Calculated properties

When PdCu (Pm-3m) is measured, the volume is 13.34 Å³/atom (diffraction).
Q: What does MS-B86bl give for B2 PdCu?
A: The mean atomic volume is 13.1 Å³ per atom.

Q: What does MACE-MPA-0 (machine-learned potential) give for sodalite-type Sr4Al6O12Te?
A: The mean atomic volume is 18.6 Å³ per atom.

Task: estimate the revTPSS result for RbCdIrH6 (space group F-43m).
Answer: mean atomic volume 11.5 Å³ per atom

When ScSi2 (P6/mmm) is measured, the volume is 15.02 Å³/atom (diffraction).
Task: estimate the DFT-PBEsol result for scandium disilicide (space group Cmcm).
Answer: mean atomic volume 16.2 Å³ per atom